Computed values

Task: estimate the GGA-PBEsol result for Heusler Mn2VGa [Fm-3m].
Answer: formation energy -0.22 eV per atom

Task: estimate the OFR2 result for D022 Pt3V.
Answer: volume 14.5 Å³ per atom
In experiments on it, the volume is 14.36 Å³/atom (diffraction).

Q: What does LAK give for CsCl-type TlBr [Pm-3m]?
A: The bulk modulus is 24 GPa.
In the lab, it shows a bulk modulus of 22.4 GPa.

Q: What does SCAN give for Cs2SnI6 [Fm-3m]?
A: The volume is 45.4 Å³ per atom.
When Cs2SnI6 (Fm-3m) is measured, the volume is 43.67 Å³/atom (293 K, diffraction).

Task: estimate the r2SCAN+rVV10 result for GdIn3 [Pm-3m, No. 221].
Answer: lattice constant a 4.602 Å
Experimentally, it has a = 4.607 Å (single crystal, 295 K, X-ray diffraction).

Task: estimate the BLYP result for C15 Fe2Gd [Fd-3m, No. 227].
Answer: spin moment of Gd 7.28 μB and spin moment of Fe 2.13 μB

Q: What does r2SCAN-L give for B11 AuTi [P4/nmm, No. 129]?
A: The lattice constant a is 3.334 Å and the lattice constant c is 6.149 Å.
In the lab, it shows a = 3.33 Å (TiCu type (B11), room-temperature phase).

Q: What does AM05 give for ceria (CeO2) [Fm-3m] (remark: without LO-TO splitting)?
A: The highest zone-center phonon frequency is 429 cm⁻¹.
Experiment gives it a highest zone-centre phonon of 462 cm⁻¹ (cubic fluorite, powder, Raman spectroscopy).

Task: estimate the optB86b-vdW result for MnB4 [P21/c].
Answer: volume 7.2 Å³ per atom
In experiments on MnB4 (C2/m), the volume is 7.33 Å³/atom (diffraction).

Q: What does HSE06+D3 give for scheelite-type potassium metaperiodate?
A: The calculated least direct gap is 4.61 eV.

Q: What does PBE0 give for rocksalt sodium bromide?
A: The static dielectric constant is 6.7.
In experiments on NaBr (Fm-3m), the static permittivity is 6.39 (NaCl structure, 350 K).

Task: estimate the revTPSS result for BrCuSe3 [Pmna, No. 53].
Answer: isotropic shear modulus 9.99 GPa, isotropic Young's modulus 24.8 GPa, isotropic Poisson's ratio 0.244, elastic constant C11 66.3 GPa, elastic constant C12 7.7 GPa and elastic constant C13 18.6 GPa

Q: What does vdW-DF2 give for Ge3NiY [Cmmm, No. 65]?
A: The lattice constant a is 4.292 Å, the lattice constant b is 22.183 Å and the lattice constant c is 4.247 Å.
In the lab, Ge3NiY (Cmmm) shows a = 4.06, b = 21.529, c = 4.063 Å (SmNiGe3-type orthorhombic, powder XRD, on the paper's own axes).

Task: estimate the vdW-DF2 result for Mg3Sb2 [P-3m1].
Answer: volume 28.4 Å³ per atom
In the lab, it shows a volume of 26.18 Å³/atom (diffraction).

Q: What does LDA give for rock-salt SnTe [Fm-3m]?
A: The elastic constant C33 is 146 GPa, the elastic constant C44 is 17.8 GPa and the elastic constant C66 is 17.8 GPa.
When it is measured, the C44 is 11.72 GPa (298 K).

Q: What does optB86b-vdW give for rock-salt EuS [Fm-3m]?
A: The spin moment of Eu is 6.69 μB.